Simulation summary

formula, symmetry, case, theory, volume per atom [A^3/atom], lab value
Ti2NbGe6, C222, -, r²SCAN-L, 16.0, -
Ga4CN2O, I-42m, -, SCAN, 11.8, -
RbAu, P-6m2, -, LDA, 35.9, "RbAu (Pm-3m): volume 34.41 Å³/atom (293 K, diffraction)"
Ba2TeO, P4/mmm, -, PBEsol, 33.5, "Ba2TeO (P4/nmm): volume 31.49 Å³/atom (200 K, diffraction)"
Cu2ZnSiS2Se2, Fmm2, at 6 GPa, LDA, 17.6, -
Cu3Ir4Ga2, P-3m1, -, r²SCAN+SOC, 13.2, -
Pd7Ir, Fm-3m, -, vdW-DF-C09, 14.4, -
Hg4SnPb3S4, P3m1, -, PET-OMAD-S (machine-learned potential), 25.8, -
Mg3CuAl3Si2, P-62m, -, PET-OMat-S (machine-learned potential), 17.1, -
SrNiBr6, R-3m, -, vdW-DF2, 32.8, -
KRbAl2O4, I-4, -, MS1, 15.3, -
Cu6Ga2N, Fm-3m, -, PET-OMAD-S (machine-learned potential), 11.8, -
rhombohedral BN, -, -, rev-vdW-DF2, 8.9, BN (F-43m): volume 5.91 Å³/atom (diffraction)
SrScCuTe3, P2_1/m, -, r2SCAN, 29.1, -
YHfRuIr, I4/mmm, -, r2SCAN, 18.4, -
MgCd4S5, R3m, -2.4% isotropic strain within the (11-20) plane, r2SCAN, 24.3, -